a learned potential, harmonic, on a structure that the potential relaxed and DFT didn't gives Ga₄Zn₂Ca₃ [P6̄2m, hexagonal] a frequency of the softest zone-centre optic mode with a machine-learning interatomic potential (negative when imaginary) of 91 cm^-1, a highest Γ-point phonon frequency without LO-TO splitting (machine-learning potential) of 206 cm^-1, a phonon ω_min over cell-doubling q (ML potential, < 0 if imaginary) of -67 cm^-1, a most negative phonon frequency (MLIP, 0 if no imaginary modes) of -67 cm^-1 and a MLIP maximum phonon frequency of 237 cm^-1.

HSE06 gives Zn3Sn2P4Te [Cmc21] a calculated Eg (direct) of 0.84 eV.

r²SCAN predicts that hexagonal cupric sulfide has a net magnetic moment μ of 0.00 μ_B/atom.

r²SCAN predicts that Sn₃LaKSe₅ [R3m, rhombohedral] has a formation energy from the elements of -1.07 eV per atom.

In experiments on YOF (R-3m), the band gap is 7.2 eV (powder). HSE06 predicts that yttrium oxide fluoride [C2/c, monoclinic] has a calculated energy gap of 6.71 eV.

strained cells' stresses (r2SCAN+rVV10) gives Nb₃LaS₆ [P6₃22, hexagonal] (temperature: 900, bands: hse06, carriers: holes, doping: 19) a longitudinal elastic stiffness given to AMSET of 155 GPa.

r²SCAN predicts that Sn₂ZrSe₄ [Pbam, orthorhombic] has an incompressibility of 14 GPa.

r²SCAN gives PdNi₃O₈ [R3̄m, rhombohedral] an incompressibility of 116 GPa.

r²SCAN predicts that CuKB₃Se [I4/mmm, tetragonal] has a net magnetic moment μ of 0.00 μ_B/atom.

PBEsol predicts that an Al₃Si(100) slab [Pm3̄m, cubic] has an E_surf of 0.95 J m⁻².

r2SCAN+rVV10 predicts that a Ru₃Ti₃AsP₂(421̄) slab [Cm, monoclinic] has an E_surf of 1.91 J m⁻².

r²SCAN gives Sn6Ge [P42/ncm] an atomic volume of 33.8 Å^3/atom.

r²SCAN predicts that AlSbO4 [P-421m] has a calculated Kane energy parameter of the lowest vertical band-to-band transition of 0.00 eV.

B3LYP gives Al₂InAuPd₂Ti₃Li₂ [Imm2, orthorhombic] (remark: without LO-TO splitting) a highest Γ-point phonon frequency of 425 cm^-1.

r²SCAN predicts that a Tl₄Pd₂Li₃(011̄3) slab [P3̄m1, trigonal] has an electron work function of 3.84 eV.

phonons alone in r2SCAN, at 300 K gives PdRhMg₄ [P4/nbm, tetragonal] an electron mean free path λ at 300 K (r2SCAN, with any SOC correction) of 22.3 nm and a phonon-limited electrical resistivity at 300 K (r2SCAN, including any spin-orbit correction) of 6.03 μΩ·cm.